Fe6CoAl (P4/mmm) | r²SCAN | volume 11.8 Å³/atom
CuPN2 (I-42d) | HSE | volume 9.6 Å³/atom
intermetallic AcPt3 (P6_3/mmc) | r²SCAN | volume 20.1 Å³/atom
hafnium tin oxide Hf3SnO8 (P1) | PBE0 | volume 11.7 Å³/atom
CdBeGe2As4 (I-4) | r²SCAN | volume 22.4 Å³/atom
intermetallic Tb2CoGa8 (P4/mmm) | r²SCAN | volume 17.7 Å³/atom
scandium hafnium nitride ScHf3N (P3m1) | r²SCAN | volume 18.3 Å³/atom
lithium zinc tin telluride Li2ZnSnTe4 (I-42m) | HSE | volume 31.2 Å³/atom
chalcopyrite CuGaSe2 (I-42d) | r²SCAN | volume 21.8 Å³/atom; vs experiment: volume = 21.76 Å³/atom (293 K, diffraction)
YFe2Al10 (Cmcm) | DFT-LDA | volume 14.8 Å³/atom
silver indium telluride AgIn5Te8 (P-42m) | HSE | volume 36.0 Å³/atom
Mg3Os2P2 (Cmcm) | r²SCAN | volume 16.2 Å³/atom
intermetallic Sr4Cd3Tl (I4/mmm) | r²SCAN | volume 33.0 Å³/atom
ScNaGe2O6 (C2/c) | r²SCAN | volume 12.4 Å³/atom; vs experiment: volume = 12.38 Å³/atom (293 K, diffraction)
intermetallic YMg2In3 (P4/mmm) | r²SCAN | volume 23.9 Å³/atom
Ga2GeS (I-42d) | HSE | volume 22.3 Å³/atom